First-principles data

formula & space group & case & observed & method & remark & result \\
\hline
TlSe-type InGaTe$_2$ & - & biaxially strained by -1% in the (100) plane & - & GGA-PBEsol & - & volume 28.0 Å³/atom \\
bismuth niobate & P2/c, monoclinic & - & - & MACE-MPA-0 (machine-learned potential) & - & formation energy per atom -2.24 eV/atom \\
CoTe$_5$ & Cmmm, orthorhombic & - & - & PBEsol+DMFT & - & largest persistent d-electron local moment in the paramagnet 0.356 μ_B; instantaneous d-shell moment (maximum over sites) 1.351 μ_B; QP mass enhancement 1.286 \\
Ru$_2$Al$_3$ & I4/mmm, tetragonal & -1.5% uniaxial deformation along [100] & - & r²SCAN-L & - & calculated VBM–CBM gap 0.00 eV \\
Pd5Si & Cmmm & - & - & r²SCAN & - & formation energy per atom -0.27 eV/atom \\
ZnPbTi4N2 & P-6m2 & - & - & optB88-vdW & - & volume 14.3 Å³/atom \\
Al$_2$ZnSnN$_4$ & Pm, monoclinic & - & - & PET-OMAD-S (machine-learned potential) & - & volume 11.9 Å³/atom \\
Cr$_4$Cd$_2$CAs & P$\bar{3}$m1, trigonal & - & - & r²SCAN & not the ground state; doubtful & volume 13.5 Å³/atom \\
SrCaMg2Cu4 & P4/mmm & -2% uniaxial strain along [100] & - & r²SCAN & - & volume 19.7 Å³/atom \\
MoPt3Te8 & C2/m & - & - & BEEF-vdW & doubtful: the average over energy may be far from the value at the Fermi level itself, and can even change the other way & density of states within about 0.4 eV of the Fermi energy 0.497 states/eV per atom \\
TaNbReS$_6$ & Cm, monoclinic & - & - & rev-vdW-DF2 & - & volume 19.1 Å³/atom \\
BaPbHgO$_2$I$_2$ & Cm, monoclinic & - & - & vdW-DF-C09 & - & formation energy per atom -1.61 eV/atom \\
Ba2MnTeO6 & I4/mmm & - & Ba2MnTeO6 (Fm-3m): ordered moment = 4.34 μB (for Mn, 2.1 K, neutron powder diffraction) & HSE & not the ground state & largest on-site spin moment 4.419 μ_B \\
ScCo$_5$ & P6/mmm, hexagonal & - & - & LDA & doubtful: it includes the strain energy of another functional's geometry & formation energy per atom -0.08 eV/atom \\
YAlCO & R$\bar{3}$m, rhombohedral & -1.6% uniaxial deformation along [11$\bar{2}$0] & - & SevenNet-l3i5 (machine-learned potential) & - & volume 13.4 Å³/atom \\
AuVS2 & R-3m & - & - & PET-MAD-S 1.6 (machine-learned potential) & - & formation energy per atom -0.76 eV/atom \\
Si$_5$C & P2/m, monoclinic & biaxially strained by -0.75% in the (001) plane & - & r²SCAN & - & lattice parameter a 6.223 Å; b-axis lattice constant 3.544 Å; unit-cell parameter c 8.865 Å; theoretical density 2.589 g/cm³; average nearest-neighbor distance 2.080 Å; shortest bond length from C to its first coordination sphere 1.630 Å \\
B$_2$NP & - & isolated sheet, at the lattice parameters of B$_2$NAs & - & r²SCAN & - & average nearest-neighbor distance 1.572 Å; thickness t measured between outermost atomic centres 1.836 Å; average nearest-neighbor distance at the 3-coordinate P site 1.899 Å \\
BeCd$_5$Te$_6$ & P3m1, trigonal & biaxially strained by -2.4% in the (11$\bar{2}$0) plane & - & PBEsol+D3(BJ) & - & calculated lowest direct bandgap 0.799 eV \\
cobalt monoboride & P$\bar{6}$m2, hexagonal & - & - & WC & - & density of states within about 0.2 eV of the Fermi energy 0.427 states/eV per atom; average Fermi velocity 2.217 10⁵ m/s \\
MnRh$_5$Ag$_2$ & I4/mmm, tetragonal & at the lattice parameters of MnRh$_5$Cu$_2$ & - & r²SCAN & - & density of states within about 0.2 eV of the Fermi energy 0.889 states/eV per atom; degree of spin polarisation around E$_F$ 35.72 %; largest on-site spin moment 3.287 μ_B \\
Ti$_2$PtNiGe$_2$ & R3m, rhombohedral & - & - & MACE-MPA-0 (machine-learned potential) & - & G$_H$ 56.34 GPa; Young's modulus E in the Hill approximation 150.1 GPa; elastic stiffness constant C$_{11}$ 225.4 GPa; elastic stiffness constant C$_{12}$ 111.7 GPa; elastic stiffness constant C$_{13}$ 105.8 GPa; elastic stiffness constant C$_{33}$ 241.1 GPa \\
Pt3Ni5 & I-4m2 & - & - & LDA & doubtful: it includes the strain energy of another functional's geometry & formation energy per atom -0.05 eV/atom \\
delta-SnAu & - & - & Young's modulus = 71 GPa (resonance) & GGA-PBEsol & - & density of states within about 0.2 eV of the Fermi energy 0.321 states/eV per atom; average Fermi velocity 11.43 10⁵ m/s; G$_H$ 23.34 GPa; Young's modulus E in the Hill approximation 64.48 GPa; elastic stiffness constant C$_{11}$ 110.8 GPa; elastic stiffness constant C$_{12}$ 83.17 GPa \\
Ba$_2$CaF$_6$ & I4/mmm, tetragonal & - & - & HSE & - & formation energy per atom -3.95 eV/atom \\
HfPtAu$_7$ & Imm2, orthorhombic & - & - & r²SCAN+SOC & - & formation energy per atom -0.22 eV/atom \\
Co$_2$Pt$_2$PdNi & P4mm, tetragonal & biaxially strained by +0.75% in the (001) plane & - & GGA-PBEsol & - & total magnetic moment per atom 0.92 μB/atom \\
TiV$_2$Ta$_3$Ge$_3$ & Amm2, orthorhombic & shear strain of +6.75% between the [001] and [100] directions & - & GGA-PBEsol & - & total magnetic moment per atom 0.22 μB/atom \\
ZrTiAs$_2$Se$_2$ & C2/c, monoclinic & - & - & LDA & - & density of states within about 0.4 eV of the Fermi energy 0.235 states/eV per atom \\
Co$_5$O$_8$ & F$\bar{4}$3m, cubic & - & - & r²SCAN+rVV10 & - & density of states within about 0.4 eV of the Fermi energy 0.737 states/eV per atom; degree of spin polarisation around E$_F$ -60.78 %; largest on-site spin moment 2.713 μ_B \\
Be$_2$BO$_3$H & R$\bar{3}$c, rhombohedral & biaxially strained by +1.5% in the (0001) plane & - & HSE06+BSE & - & binding energy E$_{bind}$ of the lowest momentum-direct exciton 1.396 eV; lowest bright exciton energy 6.313 eV; BSE refractive index at 589 nm 1.668 \\
BaLa$_2$Nb$_2$O$_9$ & I4/mmm, tetragonal & - & - & TASK & - & optical transition energy (median) 9.095 eV \\